First-principles data

* tetragonal ScInN2 [#123], +1.2% uniaxial strain along [110]: PBEsol calculated band gap 0.53 eV
* Sr2Hg3Mn7O14 [C2/m]: PBE+U cell volume per atom 14.0 Å3/atom
* tetragonal perovskite SRO [#140]: PBEsol magnetic moment 0.32 μB/atom; vs measured: SrRuO3 (orthorhombic distorted perovskite (GdFeO3 type), Pnma): saturation moment per atom 0.28 μB (high-field magnetization)
* orthorhombic titanium monosilicide (TiSi) [#65], -1.5% biaxial strain in the (001) plane: PBEsol a-axis lattice constant 3.567 Å, lattice constant b 4.051 Å, unit-cell parameter c 3.835 Å, theoretical density 4.552 g cm⁻³, average nearest-neighbor distance 2.619 Å, minimum first-shell coordination distance d_min of Ti 2.619 Å; vs measured: unstrained TiSi (FeB type, Pnma): density 4.34 g/cm³
* trigonal CdHgBe2S4 [#156], +1.5% uniaxial strain along [0001]: PBEsol calculated minimum direct band gap 0.719 eV
* monoclinic ScNb3 [#10], -3% uniaxial strain along [100]: PET-OMat-S (machine-learned potential) strain-induced change in total energy 5.176 meV per atom, σ_uniaxial (tensile > 0) -3.105 GPa
* tetragonal MnCoNi6 [#123]: PBEsol DOS near EF (about ±0.2 eV) 1.164 states/eV per atom, degree of spin polarisation around EF -59.94 %, max. atomic spin moment ms 3.120 μB
* cubic AlCu [#221]: SevenNet-l3i5 (machine-learned potential) cell volume per atom 13.3 Å3/atom; vs measured: AlCu (C2/m): volume 14.03 Å³/atom (diffraction)
* hexagonal CrSbI [#187]: rev-vdW-DF2 DOS near EF (about ±0.2 eV) 0.773 states/eV per atom, degree of spin polarisation around EF 77.44 %, max. atomic spin moment ms 3.696 μB
* trigonal SrMn2SbBi [#156]: MACE-MPA-0 (machine-learned potential) modulus of rigidity (Hill average) 16.83 GPa, modulus of elasticity (Hill average) 43.85 GPa, elastic modulus C11 61.21 GPa, elastic modulus C12 18.61 GPa, elastic modulus C13 25.55 GPa, elastic modulus C33 74.39 GPa
* Li2CoSn [P-3m1]: PBE magnetic moment 0.08 μB/atom
* Mg2CdZn5O8 [R3m]: PBEsol (remark: doubtful: it includes the strain energy of another functional's geometry) heat of formation -1.70 eV per atom
* B2 CoFe: r²SCAN+rVV10 (remark: doubtful: the cells may differ in a second way, such as a distortion that only some of them made, so their differences needn't come from the stated change) DOS near EF (about ±0.4 eV) 0.348 states/eV per atom, degree of spin polarisation around EF -23.32 %, max. atomic spin moment ms 3.099 μB; vs measured: ordered moment 3 μB (B2, for Fe, ordered alloy, approximate value, polarised neutron diffraction)
* Co3NiSi8 [C2/m], +2% uniaxial strain along [100]: LDA DOS near EF (about ±0.4 eV) 0.291 states/eV per atom
* tetragonal CdZn3O4 [#121]: r2SCAN electron effective mass 0.13 m_e
* orthorhombic Na6Cl5I [#65], +1% biaxial strain in the (001) plane: PBEsol maximum first-shell I–neighbour separation r_max 3.088 Å, out-of-plane strain ε⊥ for the (001) orientation -0.407 %
* tetragonal niobium phosphide (NbP) [#109], +1.5% biaxial strain in the (100) plane, other dimensions held: PBE (remark: without LO-TO splitting) highest phonon wavenumber at q = 0 (without LO–TO splitting) 372 cm^-1; vs measured: unstrained NbP (non-centrosymmetric body-centred tetragonal (NbAs type), I41md): highest zone-centre phonon 389.2 cm⁻¹ (single crystal, 300 K, polarized micro-Raman)
* KYHf2Se6 [Amm2]: PET-OMat-S (machine-learned potential) cell volume per atom 29.0 Å3/atom
* hexagonal indium(III) nitride (InN) [#187]: GFN1-xTB (tight binding) total energy per atom referenced to the wurtzite (B4) structure 384.6 meV per atom
* orthorhombic AlPb2NbO6 [#25]: MS2 heat of formation -2.24 eV per atom
* Sc4YN5 [R-3m]: MACE-MPA-0 (machine-learned potential) bulk modulus B 181 GPa
* fct iron platinum, +0.8% biaxial strain in the (001) plane: PBE out-of-plane strain ε⊥ for the (001) orientation -0.793 %
* monoclinic ZrTiN2 [#12], -4.5% uniaxial strain along [001]: vdW-DF-cx calculated band gap 0.00 eV
* tetragonal RbNaTa2O6 [#123]: SevenNet-l3i5+D3(BJ) (machine-learned potential) modulus of rigidity (Hill average) 104.5 GPa, modulus of elasticity (Hill average) 265.4 GPa, elastic modulus C11 420.9 GPa, elastic modulus C12 80.24 GPa, elastic modulus C13 73.29 GPa, elastic modulus C33 432.6 GPa